Computed values

With r2SCAN meta-GGA, we obtain for Li3Ti3Ta5Co8Si8 (Amm2) a G of 121 GPa and an elastic modulus of 301 GPa.
Calculations on CsScSe2 (P63/mmc) with r²SCAN+rVV10 yield a heat of formation of -1.86 eV/atom.
Calculations on Na3GaP2O8 (No. 2) with HSE06 hybrid DFT yield a theoretical minimum vertical gap between the valence and conduction bands of 6.24 eV.
Calculations on the (100) surface of MnFeSi2 (P21) with r2SCAN meta-GGA yield a surface formation energy of 1.94 J m-2.
Experimentally, Pd16S7 (I-43m) has a formation enthalpy of -579 kJ/mol (give or take 0.016, at 298 K, by high-temperature mixing calorimetry). With r2SCAN meta-GGA, we obtain for vasilite (Pd16S7) a heat of formation of -0.32 eV/atom.
Calculations on Mo3TiMg4O12 (No. 8) with r2SCAN meta-GGA yield an average volume per atom of 10.9 Å³ per atom.
Calculations on Bi3In2Hf9Cs (No. 164) with r²SCAN+rVV10 yield a Wulff-averaged surface energy of 0.39 J m-2, a surface area fraction of the dominant form on the equilibrium crystal shape of 81 %, a degree of flatness of the equilibrium particle shape of 7.71, an elongation of the Wulff shape of 1, a sphericity Ψ of the equilibrium particle shape of 0.49 and a ΔE_f (5 nm particle) of -0.116 eV/atom.
With r2SCAN meta-GGA, we obtain for tau-boride Ni20Ti3B6 an average volume per atom of 9.8 Å³ per atom.